{"formula": "NaIn2GaF6", "sg": "Fm-3m", "xc": "DFT-PBEsol", "orientationally averaged electronic relative permittivity εr,∞": 3.460, "long-wavelength index of refraction (isotropic average)": 1.860, "refractive index difference ne − no": 0.000}
{"formula": "Cs2Rb2AuBr3", "sg": "Cmmm", "xc": "r2SCAN+D4", "E_form [eV atom⁻¹]": -1.64}
{"formula": "HgCd2S2Se", "sg": "I-4m2", "xc": "DFT-PBEsol", "average volume per atom [A^3/atom]": 26.2}
{"formula": "A15 wolfram", "case": "uniaxial strain ∥ [110]: +1%", "xc": "DFT-HSE06", "average volume per atom [A^3/atom]": 16.1, "measured": "unstrained W (Pm-3n): volume = 16.42 Å³/atom (diffraction)"}
{"formula": "Mn", "sg": "Fm-3m", "xc": "TM", "average volume per atom [A^3/atom]": 10.6, "measured": "Mn (I-43m): volume = 12.20 Å³/atom (diffraction)"}
{"formula": "YInS2", "sg": "R-3m", "xc": "MACE-MPA-0 (machine-learned potential)", "incompressibility [GPa]": 35}
{"formula": "CaF2-type nickel disilicide", "case": "(001)-plane biaxial strain: +2%", "xc": "DFT (LDA)", "average volume per atom [A^3/atom]": 13.0, "measured": "unstrained NiSi2 (Fm-3m): volume = 13.17 Å³/atom (diffraction)"}
{"formula": "rhombohedral Hf2TaCN", "sg": "R3m, No. 160", "xc": "PET-MAD-S 1.6 (machine-learned potential)", "E_form [eV atom⁻¹]": -1.15}
{"formula": "K2Li2SnSe4", "sg": "C2/m", "xc": "DFT-PBEsol", "average volume per atom [A^3/atom]": 24.3}
{"formula": "tetragonal Ni-Pd-Cu compound Ni5PdCu2", "sg": "I4/mmm, No. 139", "xc": "DFT-r2SCAN", "magnetic moment [μB per atom]": 0.40}
{"formula": "wurtzite ZnO", "sg": "P63mc", "case": "-1% uniaxial strain along [1-100]", "xc": "PET-OMAD-S+D3(BJ) (machine-learned potential)", "strain-induced change in total energy [meV per atom]": 0.388, "applied uniaxial stress (σ > 0 for tension) [GPa]": -1.037}
{"formula": "Zn2ScPd2", "sg": "C2/m", "case": "on the lattice of Mg2ScPd2", "xc": "HSE12", "DOS near EF (about ±0.2 eV) [states/eV per atom]": 0.310}
{"formula": "hexagonal barium calcium arsenide (BaCaAs2)", "sg": "P-6m2, No. 187", "case": "[1-100] axis strained by +2%, remaining dimensions unchanged", "xc": "DFT-HSE06", "lowest q = 0 optical phonon frequency ν_opt (minus sign if imaginary) [cm-1]": 93.99}
{"formula": "monoclinic SnPt2S2Te2Se2", "sg": "Cm, No. 8", "xc": "HSE06+D3(BJ)", "remark": "doubtful: it relaxed to a cell whose proportions differ from the given one's by over 8%", "E_form [eV atom⁻¹]": -0.48}
{"formula": "SnPbW2S8", "sg": "P1", "xc": "optB88-vdW", "DOS near EF (about ±0.4 eV) [states/eV per atom]": 0.460}
{"formula": "tetragonal hafnium zirconium ruthenium antimonide (HfZrRu2Sb2)", "sg": "P-4m2, No. 115", "case": "uniaxial strain ∥ [110]: -1.2%", "xc": "MACE-MPA-0 (machine-learned potential)", "lowest q = 0 optical phonon frequency ν_opt (minus sign if imaginary) [cm-1]": 94.09}
{"formula": "tetragonal BCl", "sg": "P4_2/nmc, No. 137", "case": "2 GPa", "xc": "HSE06+D3", "remark": "without LO-TO splitting", "highest optical phonon frequency at Γ [cm-1]": 1410, "measured": "BCl (P42/nmc) at ambient pressure: highest zone-centre phonon = 1302 cm⁻¹ (Raman and infrared spectroscopy)"}
{"formula": "tetragonal Ca2STe", "sg": "P4/mmm, No. 123", "xc": "vdW-DF-C09", "average volume per atom [A^3/atom]": 27.1}
{"formula": "tetragonal Sc-Co-In compound Sc3CoIn2", "sg": "P4/mmm, No. 123", "xc": "PET-OMat-S (machine-learned potential)", "lowest q = 0 optical phonon frequency ν_opt (minus sign if imaginary) [cm-1]": 74.21}
{"formula": "MgCd3S3Se", "sg": "P3m1", "case": "at 1 GPa", "xc": "PET-MAD-S 1.6 (machine-learned potential)", "average volume per atom [A^3/atom]": 25.1}
{"formula": "tetragonal Ti-Co-Cu compound Ti3Co2Cu", "sg": "P4/mmm, No. 123", "xc": "EAM (force field)", "average volume per atom [A^3/atom]": 14.4}
{"formula": "monoclinic lithium thallium bromide (Li3Tl2Br5)", "sg": "C2/m, No. 12", "xc": "DFT-HSE06", "average electron effective mass [m0]": 0.62}
{"formula": "cubic Sc-Cu-Pt-Sn compound ScCuPtSn", "sg": "F-43m, No. 216", "xc": "rev-vdW-DF2", "theoretical band gap [eV]": 0.00}
{"formula": "rhombohedral yttrium scandium aluminum nitride (YSc2AlN4)", "sg": "R-3m, No. 166", "case": "3 GPa", "xc": "DFT (LDA)", "average volume per atom [A^3/atom]": 10.8}
{"formula": "tetragonal Ga3BP4", "sg": "P-4m2, No. 115", "xc": "GFN1-xTB (tight binding)", "C44 [GPa]": 51.93, "polycrystalline Poisson's ratio ν (Hill average)": 0.280, "HV (empirical estimate) [GPa]": 6.581, "longitudinal wave speed cL in a polycrystal [km/s]": 6.285, "S-wave velocity of the polycrystalline material [km/s]": 3.476, "Debye temperature from elastic wave velocities [K]": 426.3}
{"formula": "monoclinic In2Al2S2TeSe", "sg": "Pm, No. 6", "xc": "DFT (LDA)", "E_form [eV atom⁻¹]": -0.57}
{"formula": "TiTaNi2Al4", "sg": "Pmm2", "case": "-1% uniaxial strain along [001]", "xc": "DFT (LDA)", "DOS near EF (about ±0.2 eV) [states/eV per atom]": 0.740}
{"formula": "tetragonal cesium rubidium thallium chloride (Cs2RbTlCl4)", "sg": "I4/mmm, No. 139", "case": "uniaxial strain ∥ [001]: -2%", "xc": "DFT-HSE06", "theoretical lowest direct bandgap [eV]": 4.970, "strain-induced change in total energy [meV per atom]": 1.650, "applied uniaxial stress (σ > 0 for tension) [GPa]": -0.697}
{"formula": "KY2NbO6", "sg": "C2/m", "xc": "DFT-r2SCAN", "average volume per atom [A^3/atom]": 13.9}
{"formula": "tetragonal Zr4Ti4Si3Ge", "sg": "I4mm, No. 107", "xc": "DFT (LDA)", "remark": "doubtful: it includes the strain energy of another functional's geometry", "E_form [eV atom⁻¹]": -0.81}
{"formula": "trigonal zirconium vanadium carbide (Zr2VC3)", "sg": "P-3m1, No. 164", "case": "cell parameters taken from Ta2VC3", "xc": "PBEsol+DMFT", "max. long-lived d moment (PM state) [μ_B]": 0.138, "maximum short-time (τ = 0) d-shell moment [μ_B]": 1.707, "quasiparticle mass renormalisation": 1.104}
{"formula": "tetragonal zinc lead arsenide (ZnPbAs2)", "sg": "I-42d, No. 122", "case": "2 GPa", "xc": "MACE-MPA-0 (machine-learned potential)", "lowest q = 0 optical phonon frequency ν_opt (minus sign if imaginary) [cm-1]": 46.27}